DFT results

Rb2CdSnIBr5 [Pmmm]; PBEsol; E_form -1.3 eV atom⁻¹
S2Ti [I-42d], at 0.5 gigapascals; PBEsol; average volume per atom 23 A^3/atom [observed: S2Ti (C2/m) at ambient pressure: volume = 39.12 Å³/atom (diffraction)]
GeO8Si2Sn [Pmmm]; PBE; mh* (harmonic average over directions) 1.542 m0; modulus of rigidity (Hill average) 129.4 GPa; VRH-averaged elastic modulus E 324.6 GPa
ordered Sn0.25Ge0.375Si0.375 [Cm]; r²SCAN; unit cell dimension a 13.63 angstrom; cell parameter along the b axis 4.099 angstrom; lattice parameter c 7.113 angstrom; crystal density 4.575 g/cc; average nearest-neighbor distance ⟨dNN⟩ 2.464 angstrom; conventional-cell β 99.76 °
BaO6SrZr2 [Pmm2]; PBE; average volume per atom 15 A^3/atom
2H delafossite CuInO2, uniaxial strain ∥ [0001]: +3%, transverse dimensions constant; PBEsol; uniaxial stress (+ tensile, − compressive) 9.445 GPa
CsCl-type AgZn, ε_biax = -1.5% in the (001) plane; PBE; density of states within about 0.2 eV of the Fermi energy 0.246 states/eV per atom; average Fermi velocity 14.64 10⁵ m/s; mean in-plane stress (negative in compression) -0.565 GPa
CSiTaW [C2/m], ε_biax = +2.4% in the (001) plane; PBEsol; unit cell dimension a 11.40 angstrom; cell parameter along the b axis 3.161 angstrom; lattice parameter c 6.217 angstrom; crystal density 12.63 g/cc; average nearest-neighbor distance ⟨dNN⟩ 2.272 angstrom; shortest center-to-vertex distance in the Si coordination polyhedron 2.469 angstrom
La2Zn17 [R-3m], +1.5% uniaxial strain parallel to [1-100]; r²SCAN; theoretical band gap 0.0 eV
LaNi3 [R-3m]; r²SCAN (remark: doubtful); density of states within about 0.4 eV of the Fermi energy 0.765 states/eV per atom
anatase TiO2 [I41/amd]; WC (remark: doubtful: it includes the strain energy of another functional's geometry); E − E(Pbca) -6.56 meV per atom
MgS2Sr [R-3m], +1% uniaxial strain parallel to [11-20]; PBE (remark: without LO-TO splitting); ω_max(Γ) 270 cm^-1
InTaC2 [P63mc], on the lattice of InVC2; HSE06; theoretical direct band gap 1.840 eV
VMo2Si6 [Fmmm], +3% biaxial strain in the (100) plane; RPBE; density of states within about 0.2 eV of the Fermi energy 0.365 states/eV per atom
MgZnIn4O8 [F-43m], -2% biaxial strain in the (001) plane; PET-OMat-S (machine-learned potential); average volume per atom 13 A^3/atom
RbCuInN2 [P-4m2]; LDA; density of states within about 0.2 eV of the Fermi energy 0.920 states/eV per atom